Simulation summary

With BLYP, we obtain for Nb2Mn3Si (space group R-3m, #166) a net moment of 0.51 μB per atom.

With hybrid DFT (HSE06), we obtain for Al3Ge (space group Pm-3m, #221) (remark: doubtful) a mean Fermi velocity of 12.29 10⁵ m/s.

With DFT (PBEsol), we obtain for CrFe4Ni (space group F-43m, #216) (remark: doubtful) an energy of formation of 0.12 eV per atom.

Calculations on half-Heusler YPdSb with PET-MAD-S 1.6+D3(BJ) (machine-learned potential) yield a volume of 23.3 Å³ per atom.

When BN (F-43m) is measured, the volume is 5.91 Å³/atom (diffraction). Calculations on c-BN with AM05 yield a volume of 5.9 Å³ per atom.

Calculations on rocksalt GaN (+2% uniaxial strain along [001], other dimensions held) with BEEF-vdW yield an energy relative to the unstrained cell of 3.276 meV/atom and a uniaxial stress, positive in tension of 5.364 GPa.

With PET-OMat-S (machine-learned potential), we obtain for Cu3PO4 (space group P-43m, #215) a lowest optical phonon at the zone centre (negative if imaginary) of -124.9 cm⁻¹.

Calculations on V3HfCN3 (space group I4mm, #107) (on the lattice of Ti3HfCN3) with DFT (r2SCAN) yield a mean distance to the nearest neighbour of 2.123 Å and a mean distance from the V site to its 6 nearest neighbours of 2.167 Å.

With PBEsol+U, we obtain for ZnCrF6 (space group R-3, #148) (-1.2% uniaxial strain along [0001]) a largest spin moment on one atom of 1.990 μB.

Calculations on NiAgCu3Al2 (space group Cm) with hybrid DFT (HSE06) yield a density of states within about 0.4 eV of the Fermi level of 0.231 states/eV per atom.

With PET-OMAD-S (machine-learned potential), we obtain for Sn2Cd3STe4 (space group R3m) an energy of formation of -0.26 eV per atom.

Calculations on Cs2Ni2CoS4 (space group Fmmm, #69) with DFT (PBEsol) yield an energy of formation of -0.77 eV per atom.

Calculations on BaTi2Ir2 (space group I4/mmm) with DFT (r2SCAN) (remark: without LO-TO splitting) yield a top optical phonon of 294 cm⁻¹.

With PET-OMAD-S (machine-learned potential), we obtain for Y2ZrScP2 (space group Immm, #71) (+1.6% biaxial strain in the (001) plane) an energy relative to the unstrained cell of 5.827 meV/atom and a mean in-plane stress, positive in tension of 2.761 GPa.

As measured, unstrained WS2 (R3m) has a volume of 17.74 Å³/atom (diffraction). With rev-vdW-DF2, we obtain for rhombohedral WS2 (+3.6% uniaxial strain along [11-20]) a volume of 18.3 Å³ per atom.

With DFT (r2SCAN), we obtain for La2AgCuSi2 (space group P-6m2, #187) (remark: doubtful: two programs disagree under PBEsol) a Drude plasma energy (along c) of 0.825 eV and a resistivity times mean free path, ρλ (along c) of 185.9 10⁻¹⁶ Ω m².

Calculations on SnGe5SiC (space group Pm, #6) with DFT (r2SCAN) (remark: doubtful: it includes the strain energy of another functional's geometry) yield an energy of formation of 0.26 eV per atom.

With DFT (LDA), we obtain for ScAuO3 (space group Cmmm) a volume of 12.4 Å³ per atom.

Calculations on BaCu2SiS3Se (space group P1) with hybrid DFT (HSE06) yield a calculated smallest direct gap of 2.478 eV.

With HISS+SOC, we obtain for Sc3SeTe2 (space group Immm) a density of states within about 0.2 eV of the Fermi level of 0.440 states/eV per atom.

Calculations on L12 Ni3Pd (space group Pm-3m) with SevenNet-0 (machine-learned potential) yield a lowest optical phonon at the zone centre (negative if imaginary) of 148.9 cm⁻¹.

With hybrid DFT (HSE06), we obtain for Sc2NiZnSi2 (space group Pmm2) a calculated band gap of 0.00 eV.

Calculations on Ga3B2P3Sb2 (space group R3m, #160) (+1% biaxial strain in the (0001) plane) with PET-OMAD-S (machine-learned potential) (remark: without LO-TO splitting) yield a top optical phonon of 684 cm⁻¹.

Calculations on InGa2Al2As5 (space group I-4m2, #119) with DFT (r2SCAN) yield a hole mass (harmonic mean over directions) of 0.178 m_e.

Calculations on LaNiCuGa (space group R3m, #160) (+1.5% uniaxial strain along [1-100]) with DFT (r2SCAN) (remark: without LO-TO splitting) yield a top optical phonon of 230 cm⁻¹.

With mBEEF, we obtain for KRuSe2 (space group R3m, #160) a volume of 23.0 Å³ per atom.

Calculations on SnGe5 (space group P-4m2, #115) with SOGGA yield an energy of formation of 0.03 eV per atom.

Measurements on unstrained CeCuGe (P63/mmc) find an ordered moment of 1.11 μB (for Ce, 1.5 K, neutron powder diffraction). With hybrid DFT (HSE06), we obtain for CeCuGe (space group P63/mmc) (+1.6% biaxial strain in the (0001) plane, other dimensions held) a density of states within about 0.2 eV of the Fermi level of 0.121 states/eV per atom, a spin polarisation near the Fermi level of 42.82 %, a largest spin moment on one atom of 1.002 μB, an energy relative to the unstrained cell of 7.446 meV/atom and a mean in-plane stress, positive in tension of 3.329 GPa.

Calculations on Sn3PtS6Se2 (space group P3m1, #156) (+2.4% uniaxial strain along [11-20]) with rVV10 (remark: without LO-TO splitting) yield a top optical phonon of 319 cm⁻¹.

Calculations on LaZnSn2Si (space group I4mm, #107) with DFT (r2SCAN) yield a resistivity times mean free path, ρλ (along c) of 77.18 10⁻¹⁶ Ω m².

With DFT (LDA), we obtain for MgCdHg2S4 (space group I-42m, #121) a mean electron mass of 0.07 electron masses.

With SCAN, we obtain for La2Ti2O7 (space group C2/m, #12) (remark: doubtful: it includes the strain energy of another functional's geometry) an energy of formation of -3.65 eV per atom.